Compound	Space group	Case	Theory	Remark	Result	expt.
Al3P2As	#156	-	LDA	-	electron band mass 0.32 m_0	-
rock salt yttrium monoarsenide	-	-	BLYP	-	V/N 25.9 Å³ per atom	volume 24.21 Å³/atom (diffraction)
GaBAs2	#160	(0001) plane strained biaxially by -1.5%	r2SCAN	-	V/N 17.7 Å³ per atom	-
AgCuTi2	#123	-	PBEsol	-	bulk modulus 133 GPa	-
YTaSe4	P2/c	-	PBEsol	-	mean first-shell distance at the Se site 2.523 Å	-
niobium mononitride	#109	-	PET-OMAD-S (machine-learned potential)	-	G_VRH 184.1 GPa; VRH-averaged elastic modulus E 457.0 GPa; elastic stiffness constant C11 582.4 GPa; elastic stiffness constant C12 171.3 GPa; elastic stiffness constant C13 152.3 GPa; elastic stiffness constant C33 534.5 GPa	NbN (hexagonal epsilon-NbN, P63/mmc): shear modulus 200.5 GPa (ceramic, 300 K, ultrasonic interferometry); NbN (hexagonal): Young's modulus 480 GPa
Mo	Im-3m	at 15 GPa	PBEsol	-	V/N 14.6 Å³ per atom	Mo (Im-3m) at ambient pressure: volume 15.59 Å³/atom (diffraction)
WTa3C2	#156	-	r2SCAN	-	softest optical mode frequency at q = 0 (negative if unstable) 72.99 1/cm	-
WNbMo2	Fm-3m	-	MACE-MPA-0 (machine-learned potential)	without LO-TO splitting	top zone-centre optical mode 237 1/cm	-
rock-salt SrS	Fm-3m	+2.4% biaxial strain in the (001) plane	GLLB-SC	-	calculated energy band gap 4.93 eV	unstrained SrS (Fm-3m): band gap 4.1 eV
B2PSb	R3m	+1.5% uniaxial strain along [0001]	PBE0@PBE	-	calculated energy band gap 1.48 eV	-
zinc blende gallium(III) nitride	-	-	PBEsol	-	κ_l,avg (300 K) 200.7 W/mK; orientation-averaged phonon thermal conductivity at 300 K for isotopically pure material 277.3 W/mK	GaN (wurtzite, P63mc): thermal conductivity 2.25 W/(cm K), or 225 W/(m K) (300 K)
rock-salt SnAs	Fm-3m	at 3 GPa	optB88-vdW	without LO-TO splitting	top zone-centre optical mode 74 1/cm	-
lithium zirconium nitride	#164	uniaxial ε_[11-20] = +2%, ε_⊥ = 0	LAK	-	calculated energy band gap 2.32 eV	-
NaLiCl2	P4/mmm	-	PBEsol	-	bulk modulus 30 GPa	-
titanium(II) chloride	#225	-	PBEsol	-	V/N 19.1 Å³ per atom	-
SnTiY	#129	-	WC	doubtful: the average over energy may be far from the value at the Fermi level itself, and can even change the other way	electronic density of states near the Fermi level (within about 0.2 eV) 1.094 states/eV per atom	-
wurtzite beryllia	-	(0001) plane strained biaxially by -1.5%	PBEsol	-	out-of-plane strain ε_⊥ for the (0001) orientation 0.569 %	-
cubic boron monoarsenide	#216	(001) plane strained biaxially by +3%	PBE0@PBE	-	calculated energy band gap 1.82 eV	unstrained BAs (cubic, F-43m): band gap 1.81 eV
zinc blende indium(III) phosphide	#216	uniaxial ε_[111] = +2.4%, ε_⊥ = 0	PBE	-	E_strain 5.268 meV/atom; applied uniaxial stress (σ > 0 for tension) 2.632 GPa	-
Cd2CaAs2	#164	-	PBEsol	-	V/N 23.6 Å³ per atom	volume 23.99 Å³/atom (diffraction)
LiF	Fm-3m	at 10 GPa	PBE	-	calculated energy band gap 9.90 eV	LiF (rock-salt, Fm-3m) at ambient pressure: band gap 14.0 eV (approximate)
CuPt	#187	-	PBEsol+SOC	-	formation enthalpy -0.12 eV atom⁻¹	-
sphalerite-type cadmium(II) telluride	-	(001) plane strained biaxially by +1.5%	PBEsol	-	m_h* (harmonic average over directions) 0.125 m_0; E_strain 1.718 meV/atom; average of the two in-plane principal stresses (tension taken as positive) 0.581 GPa	unstrained CdTe (zincblende, F-43m): hole mass 0.66 m_e (77 K)
hexagonal diamond Si	P63/mmc	+1% biaxial strain in the (0001) plane	r2SCAN	-	out-of-plane strain ε_⊥ for the (0001) orientation -0.296 %	-
hcp elemental silver	#194	under 4.5 GPa pressure	LDA	-	V/N 15.6 Å³ per atom	Ag (P63/mmc) at ambient pressure: volume 17.81 Å³/atom (diffraction)
HfMoTiC	#186	-	MACE-MPA-0 (machine-learned potential)	-	formation enthalpy -0.26 eV atom⁻¹	-
L12 Ag3Mg	-	(001) plane strained biaxially by -1.6%	PBEsol	-	V/N 16.8 Å³ per atom	unstrained Ag3Mg (Pm-3m): volume 17.34 Å³/atom (diffraction)
rock salt barium monotelluride	#225	+0.75% uniaxial deformation along [110]	LDA	-	V/N 40.7 Å³ per atom	unstrained BaTe (Fm-3m): volume 42.62 Å³/atom (diffraction)
Nb2CS MAX phase	P63/mmc	-	PBEsol	-	electronic density of states near the Fermi level (within about 0.2 eV) 0.417 states/eV per atom	-
Ca3NSb	#221	-1.6% uniaxial deformation along [001]	PBEsol	-	V/N 21.9 Å³ per atom	unstrained Ca3NSb (Pm-3m): volume 22.87 Å³/atom (diffraction)
Ir2AgTi	#123	-	PET-OMAD-S (machine-learned potential)	without LO-TO splitting	top zone-centre optical mode 224 1/cm	-